Computed values

Q: What does r2SCAN give for monoclinic LiAg2GaF6 (No. 14)?
A: The V/N is 11.6 Å³/atom.

When Bi2O3 (P-421c) is measured, the volume is 16.88 Å³/atom (diffraction).
Task: estimate the r²SCAN+rVV10 result for cubic bismuth(III) oxide (Bi2O3) (No. 227).
Answer: V/N 17.5 Å³/atom

When MoO3 (Pnma) is measured, the volume is 12.69 Å³/atom (diffraction).
Task: estimate the r²SCAN+U result for orthorhombic molybdenum(VI) oxide (MoO3) (No. 19).
Answer: V/N 17.1 Å³/atom

Task: estimate the r2SCAN result for cubic Y32ON31 (No. 221) (NSP calculation).
Answer: V/N 14.6 Å³/atom

Task: estimate the r2SCAN result for pyrochlore gadolinium ruthenate.
Answer: V/N 12.2 Å³/atom

Q: What does HSE06 give for tetragonal Sr3Zn4As2O4 (No. 139)?
A: The V/N is 16.5 Å³/atom.

Q: What does r2SCAN give for tetragonal TbNi2Si3 (No. 139)?
A: The V/N is 15.0 Å³/atom.

In the lab, TaSe2 (P63/mmc) shows a volume of 21.75 Å³/atom (diffraction).
Task: estimate the r²SCAN+rVV10 result for TaSe2 (P-62c).
Answer: V/N 23.1 Å³/atom

Q: What does LDA give for Cu2NiGe (Pmmn)?
A: The V/N is 11.3 Å³/atom.

Q: What does r2SCAN give for Hf3GeN2 (P63/mmc)?
A: The V/N is 13.9 Å³/atom.

Q: What does r2SCAN give for LaZnPO (P4/nmm)?
A: The V/N is 18.1 Å³/atom.

Measurements on CaZnGe2O6 (C2/c) find a volume of 12.01 Å³/atom (298 K, diffraction).
Q: What does r2SCAN give for pyroxene CaZnGe2O6?
A: The V/N is 11.9 Å³/atom.

Q: What does r2SCAN give for Sc3Sb4 (P4/nmm)?
A: The V/N is 25.5 Å³/atom.

Q: What does PBEsol give for monoclinic TlZrF7 (No. 14)?
A: The V/N is 14.8 Å³/atom.

Task: estimate the r²SCAN+U result for orthorhombic Mg4CdV3F16 (No. 44).
Answer: V/N 12.0 Å³/atom

Task: estimate the r2SCAN result for PdGeAs (P213).
Answer: V/N 18.4 Å³/atom

Experiment gives Na3ScF6 (P21/c) a volume of 13.20 Å³/atom (diffraction).
Q: What does r²SCAN+rVV10 give for Na3ScF6 (Ia-3)?
A: The V/N is 13.6 Å³/atom.

Q: What does r2SCAN give for trigonal PdPtCu (No. 156)?
A: The V/N is 14.0 Å³/atom.

Experiment gives GaS (P63/mmc) a volume of 21.57 Å³/atom (diffraction).
Q: What does r2SCAN give for rhombohedral gallium(II) sulfide (GaS) (No. 160)?
A: The V/N is 22.6 Å³/atom.

Q: What does r2SCAN give for tetragonal ZrTaS (No. 129)?
A: The V/N is 18.4 Å³/atom.

Q: What does r2SCAN give for hexagonal Ca2AuAs2 (No. 187)?
A: The V/N is 25.2 Å³/atom.

Task: estimate the HSE06 result for tetragonal Ra2ScZrO5F (No. 99).
Answer: V/N 15.1 Å³/atom

Q: What does r²SCAN-L give for hexagonal V5N6 (No. 193)?
A: The V/N is 9.0 Å³/atom.

Task: estimate the r2SCAN result for orthorhombic Fe3Al2B2 (No. 65).
Answer: V/N 10.0 Å³/atom

Task: estimate the r²SCAN+rVV10 result for orthorhombic Ti3Sn2W2O16 (No. 41).
Answer: V/N 11.2 Å³/atom

Q: What does r2SCAN give for trigonal MnAlAs2 (No. 156)?
A: The V/N is 20.9 Å³/atom.

Task: estimate the r²SCAN+rVV10 result for monoclinic RuMo8S15 (No. 8).
Answer: V/N 17.6 Å³/atom

Task: estimate the r2SCAN result for tetragonal MoFe6Sn4 (No. 139).
Answer: V/N 17.6 Å³/atom

Experimentally, CuSe (P63/mmc) has a volume of 19.31 Å³/atom (diffraction).
Q: What does r2SCAN give for CuSe (F-43m)?
A: The V/N is 20.1 Å³/atom.

Q: What does r2SCAN give for trigonal Ti5Ru4 (No. 164)?
A: The V/N is 14.7 Å³/atom.

Task: estimate the r2SCAN result for tetragonal Pb12Ti11TcO36 (No. 99).
Answer: V/N 12.9 Å³/atom

Task: estimate the r2SCAN result for hexagonal Zr2VAl3 (No. 194).
Answer: V/N 17.9 Å³/atom